Simulation summary

According to r²SCAN+D3(BJ), CS₂ (carbon disulfide) [Cmce, no. 64] (under 2 GPa) has a calculated minimum direct band gap of 2.755 eV.
According to PBE0, ZnGeO3 [R-3c] (on the lattice of ZnSnO3) has a calculated bandgap of 2.32 eV.
According to r2SCAN, VCo6Ge [P4/mmm] (-1% biaxial strain in the (001) plane) (remark: doubtful) has an average DOS within approximately ±0.2 eV of the Fermi level of 1.022 states/eV per atom, a degree of spin polarisation around EF of -45.47 % and a maximum local spin moment of 1.769 μ_B.
According to PET-MAD-S 1.6 (machine-learned potential), VTa₇C₄ [Pm, no. 6] has an E_form of -0.68 eV/atom.
At the r²SCAN+rVV10 level, SnSb₄Se₇ [P3̄m1, no. 164] shows a lowest zone-centre optic mode frequency (negative when imaginary) of 16.65 cm-1.
When C6H8O4 (P1) at ambient pressure is measured, the volume is 9.21 Å³/atom (293 K, diffraction). At the r²SCAN+D3(BJ) level, C₆H₈O₄ [P1, no. 1] (under 2 GPa) shows an average volume per atom of 7.8 Å3/atom.
At the rVV10 level, C₁₀H₈N₂S₂ [P2₁/c, no. 14] (under 4 GPa) (remark: doubtful) shows a conduction-band effective mass of 1.00 m0.
At the HSE06 level, Pt5CdSi [P4/mmm] shows a C33 of 287.0 GPa, a C44 of 66.71 GPa, a Poisson's ratio (Voigt–Reuss–Hill average) of 0.357, a speed of sound (longitudinal, polycrystalline) of 4.223 km/s, a transverse acoustic velocity vT in polycrystalline form of 1.990 km/s and a θD from the mean sound velocity of 265.8 K.
According to PBEsol, K2Cu2CrTe4 [C2/m] has an average DOS within approximately ±0.2 eV of the Fermi level of 0.297 states/eV per atom, a degree of spin polarisation around EF of 15.69 % and a maximum local spin moment of 3.038 μ_B.
At the PBEsol+DMFT level, BiRhSe [P2₁3, no. 198] (under 3 GPa) shows a calculated bandgap of 0.44 eV.
At the r2SCAN level, CrZnO₂ [Cmmm, no. 65] shows a maximum local spin moment of 3.583 μ_B.
At the r2SCAN level, ZrSe [P6₃/mmc, no. 194] shows an average DOS within approximately ±0.2 eV of the Fermi level of 0.363 states/eV per atom, an average vF of 3.850 10⁵ m/s, a VRH shear modulus G of 72.82 GPa, an E_VRH of 182.8 GPa, a C11 of 172.3 GPa and a C12 of 92.69 GPa.
According to r2SCAN, VBa₂O₃H [Immm, no. 71] has a maximum local spin moment of 1.490 μ_B.
At the SCAN+rVV10 level, Sc5AsTe4 [Immm] shows an average volume per atom of 24.2 Å3/atom.
According to LAK, BiLiCa [P4/nmm, no. 129] has a calculated bandgap of 0.89 eV.
According to HSE06@PBE, a sheet of BiSb3SeTe5 (+1% uniaxial strain in its plane, at right angles to a shortest lattice vector) has a calculated bandgap of 1.05 eV.
According to r2SCAN, Si₃GeSn₂ [P3m1, no. 156] ((0001)-plane biaxial strain: -3%, cell clamped out of plane) has an avg. NN distance rNN of 2.428 Å, a shortest Sn–neighbor distance in the first coordination shell of 2.499 Å and a longest Sn bond length in the first coordination shell of 2.786 Å.
At the SevenNet-0 (machine-learned potential) level, PbBa [P1̄, no. 2] shows a compression modulus of 21 GPa.
At the r2SCAN level, Sn₄AgPd₁₅ [P4/mmm, no. 123] shows an average DOS within approximately ±0.4 eV of the Fermi level of 0.589 states/eV per atom, a VRH shear modulus G of 46.74 GPa, an E_VRH of 128.1 GPa, a C11 of 199.6 GPa, a C12 of 148.6 GPa and a C13 of 144.2 GPa.
At the HSE06+D3(BJ) level, W3TiS8 [P-6m2] shows a calculated bandgap of 0.00 eV.
According to rVV10, C₈H₆Se₂ [P2₁/c, no. 14] (constrained to the C₈H₆S₂ lattice) has a directional harmonic mean hole mass ⟨1/mh*⟩⁻¹ of 2.499 m0.
In experiments on unstrained BaTi2O5 (C2), the band gap is 3.4 eV (single crystal, optical absorption edge). According to GW (G0W0@r²SCAN), BaTi2O5 [Pnma] (+1.5% biaxial strain in the (100) plane, other dimensions held) has a calculated bandgap of 4.83 eV.
At the PBEsol level, rhombohedral MoLu₆O₁₂ (uniaxial strain ∥ [0001]: -2%) (remark: doubtful) shows a conduction-band effective mass of 3.81 m0.
At the PBEsol level, NbCoO₃ [R3̄, no. 148] (remark: not the ground state) shows a ρ_calc of 6.274 g/cm3, an avg. NN distance rNN of 1.983 Å, a cell parameter a of 5.201 Å, a c lattice constant of 13.55 Å and an avg. NN distance at the Co site (3 neighbors) of 2.062 Å.